DFT results

Q: What does r²SCAN+rVV10 give for rhombohedral Li₃P₁₁ (R3)?
A: The average volume per atom is 23.5 Å^3/atom.

Q: What does AMSET (on r²SCAN's bands) give for orthorhombic BaCu₂Te₂ (Pnma) (light: sun, lifetime: 1, gap: G0W0, bands: semilocal)?
A: The electron mobility (μe) of the cell's absorber is 46.2 cm² V⁻¹ s⁻¹ and the hole drift mobility in the PV cell is 63.7 cm² V⁻¹ s⁻¹.

Q: What does PBEsol+DMFT at 600 K with a fixed double counting, paramagnetic give for Cr23C6-type B₆Ni₂₁Sc₂?
A: The DMFT spectral gap in the paramagnetic state is 0.0 eV, the mass enhancement m*/m from DFT+DMFT is 1.49, the DMFT Sommerfeld coefficient Cel/T per formula unit is 59.3 mJ/(mol K²), the largest DMFT instantaneous on-site magnetic moment (z component) is 1.04 μ_B and the largest persistent on-site moment along one axis in the paramagnetic DMFT solution is 0.21 μ_B.

Task: estimate the HSE06 result for monoclinic BBaNaO₃ (C2/m).
Answer: calculated VBM–CBM gap 5.62 eV

Q: What does HSE06 give for Sr2Nb2O7 (Cmc21)?
A: The calculated VBM–CBM gap is 4.19 eV.
In experiments on Sr2Nb2O7 (Cmc21), the band gap is 3.9 eV (layered perovskite).

Q: What does r²SCAN+DMFT at 600 K give for cubic perovskite strontium chromite?
A: The magnetic-ion contribution to the states at the poorer edge of the DMFT gap (0 if there is no gap or a wide band sets it) is 0.00 %.

Task: estimate the r²SCAN result for the (010) monoclinic Mo₂O₆Sc surface (P2₁/c).
Answer: workfunction 5.48 eV

Q: What does r²SCAN+rVV10 give for orthorhombic cadmium germanium nitride (CdGeN₂) (Pna2₁)?
A: The average volume per atom is 13.0 Å^3/atom.

Q: What does HSE06, with r²SCAN's spin-orbit correction and a shift set by hand give for hexagonal CuLa₃Se₇Sn (P6₃) (light: 520, lifetime: 1, gap: HSE06, bands: semilocal, shift: -0.53) (remark: with an input set by hand)?
A: The calculated band gap Eg in the photovoltaic cell is 1.65 eV.

Q: What does r²SCAN give for trigonal AlHNaP (P3m1)?
A: The formation energy from the elements is -0.57 eV atom⁻¹.

Q: What does r²SCAN+U give for the (100) orthorhombic CaO₇Ti₃ surface (Pnma)?
A: The surface energy σ is 0.55 J/m².

Q: What does r²SCAN give for CaTi2O4-type magnesium aluminate?
A: The bulk modulus B0 is 218 GPa.
Measurements on MgAl2O4 (Cmcm) find a bulk modulus of 204 GPa (powder, X-ray diffraction in a helium-loaded diamond anvil cell).

Q: What does r²SCAN+rVV10 give for monoclinic S₂SeZn₃ (Cc)?
A: The net magnetization is 0.00 μB per atom.

Q: What does r²SCAN give for rhombohedral F₆IrNa (R3̄)?
A: The average volume per atom is 14.5 Å^3/atom.

Task: estimate the HSE06 result for monoclinic Bi₄O₁₇Ra₈ (Cm).
Answer: calculated VBM–CBM gap 1.90 eV

Q: What does r²SCAN give for monoclinic GeLi₂Te₃ (Cc)?
A: The ρ_calc is 4.26 g/cm3, the formation energy ΔEcp relative to the most competing phases is 22 meV per atom and the cohesion energy is 2.92 eV atom⁻¹.

Task: estimate the r²SCAN+rVV10 result for the (010) facet of monoclinic disulfur dinitride (S₂N₂) (P2₁/c).
Answer: surface energy σ 0.18 J/m²

Q: What does r²SCAN+rVV10 give for the (130) surface of Sr2MgP2 (Cmc21)?
A: The ionisation energy is 3.40 eV.

Q: What does r²SCAN give for the (101̄0) trigonal Ag₂Pt surface (P3̄m1)?
A: The workfunction is 4.49 eV.

Task: estimate the PBEsol result for A15 GaNb₃.
Answer: formation energy from the elements -0.21 eV atom⁻¹

Task: estimate the r²SCAN result for monoclinic Ga₉Ni₁₃ (C2/m).
Answer: net magnetization 0.00 μB per atom

Task: estimate the r²SCAN result for rhombohedral B₂BiO₆Sc (R3̄).
Answer: average voltage vs. Li down to 1.5 V 2.41 V, specific capacity for lithium down to 1.5 V 216 mAh/g, volume change on Li uptake down to 1.5 V 33 % and share of the capacity that could be charge-compensated by complete reduction of bismuth 100 %

Task: estimate the r²SCAN result for trigonal Ca₂P₂Sr (P3̄m1).
Answer: average volume per atom 28.6 Å^3/atom

Q: What does r²SCAN give for the (104) surface of LaPdPtGa2 (P4/nmm)?
A: The surface energy σ is 1.24 J/m².